Task: estimate the r2SCAN result for CsRbGeBr4 (space group I4mm) (remark: doubtful: two programs disagree under PBEsol).
Answer: average high-frequency dielectric constant 4.583 and n_∞ (orientational average) 2.141

Task: estimate the rev-vdW-DF2 result for gallium(II) sulfide (space group #166) (remark: doubtful: two programs disagree under rev-vdW-DF2).
Answer: lattice thermal conductivity in the c direction at 300 K 2.599 W/(m·K)
Measurements on GaS (P63/mmc) find a thermal conductivity of 10 W/(m K) (single crystal, in the basal plane, 295 K, steady-state heat flow).

Q: What does HSE06 give for antiperovskite InLa₃O (space group #221) (under 0.5 GPa)?
A: The volume per atom is 26.0 Å^3/atom.

Q: What does HSE06 give for ordered Hf₀.₇₅Zr₀.₂₅ (space group #25)?
A: The calculated band gap is 0.00 eV.